HSE06+D3 run on D022 VPt3 finished: net moment = 0.29 μB/atom; vs measured: saturation moment per atom 0.025 μB (4.2 K, high-field magnetization to 150 kOe)
SCAN run on strontium manganese arsenide (SrMn2As2) [P-3m1] finished: lattice constant a = 4.264 Å, lattice constant c = 7.225 Å; vs measured: a = 4.306, c = 7.315 Å (X-ray diffraction)
revPBE run on Cs5P5Se12 [P-4] finished: volume = 40.2 Å³/atom; vs measured: volume 33.46 Å³/atom (292 K, diffraction)
DFT-PBEsol run on spherocobaltite (cobalt(II) carbonate) finished: elastic constant C33 = 156 GPa, elastic constant C44 = 53.2 GPa, elastic constant C66 = 65.6 GPa
r2SCAN+D3 run on dipotassium trimolybdate (K2Mo3O10) [C2/c] finished: energy of formation = -2.20 eV/atom
DFT-PBEsol run on Sr2SnS3F2 [Pnma] finished: lattice constant a = 5.894 Å, lattice constant b = 18.801 Å, lattice constant c = 5.885 Å; vs measured: a = 5.936, b = 18.842, c = 5.949 Å (diffraction, on the paper's own axes)
r2SCANh run on 6H-perovskite Ba3MgSb2O9 finished: calculated least direct gap = 4.82 eV
revPBE run on Rb3Nb2AsSe11 [Cc] finished: lattice constant a = 15.834 Å, lattice constant b = 14.478 Å, lattice constant c = 10.596 Å, cell angle β = 96.88 degrees
DFT (r2SCAN) run on MgNi3C [Pm-3m] finished: cohesive energy = 4.75 eV per atom
r2SCAN0 run on K2SO4 [Pnma] finished: volume = 15.2 Å³/atom; vs measured: volume 15.22 Å³/atom (100 K, diffraction)
r2SCAN0 run on iron(II) metasilicate (FeSiO3) [Pbca] finished: spin moment of Fe = 3.51 μB
revTPSS run on anatase TiO2 [I41/amd] finished: lattice constant a = 3.800 Å, lattice constant c = 9.582 Å; vs measured: a = 3.776, c = 9.486 Å (anatase)
LAK run on chalcopyrite-type zinc silicon diphosphide finished: bulk modulus = 93 GPa; vs measured: bulk modulus 97.5 GPa (powder)
r2SCANh run on scheelite-type NaIO4 [I41/a] (remark: of the electrons alone, at long wavelengths) finished: refractive index = 1.69, birefringence = 0.0417; vs measured: refractive index 1.743 (powder, at 589 nm, along c, grain immersion in white light)
revTPSS run on stage-1 rubidium graphite finished: longitudinal speed of sound = 8.73 km/s, transverse speed of sound = 5.28 km/s, Debye temperature = 345 K; vs measured: Debye temperature 361.9 K (calorimetric, low-temperature calorimetry)
revPBE+D3 run on 2H-tin(IV) sulfide finished: energy of formation = -0.48 eV/atom; vs measured: formation enthalpy -150 kJ/mol (298 K, thermochemical tables)
DFT (LDA) run on Tl2Hg3S4 [C2/c] finished: lattice constant a = 11.239 Å, lattice constant b = 6.657 Å, lattice constant c = 12.612 Å, cell angle β = 115.63 degrees
RPBE run on spinel CdCr2S4 [Fd-3m] finished: net moment = 0.86 μB/atom; vs measured: saturation moment per atom 0.86 μB (spinel)
vdW-DF2 run on sulvanite Cu3VS4 [P-43m] finished: energy of formation = -0.66 eV/atom
PBE+D3 run on KTP-type RTA finished: static permittivity = 21.7
HSEsol run on L12 Mn3Ir [Pm-3m] finished: volume = 14.4 Å³/atom
DFT-PBE run on alpha-tellurium(IV) oxide [P4_12_12] finished: volume = 15.9 Å³/atom; vs measured: volume 14.70 Å³/atom (diffraction)
vdW-DF-cx run on NaFeO2 [Pna21] finished: energy of formation = -1.56 eV/atom; vs measured: formation enthalpy -698.3 kJ/mol, or -1.809 eV/atom (orthorhombic, 298 K)
DFT-PBE run on Zr2Co [I4/mcm] finished: net moment = 0.00 μB/atom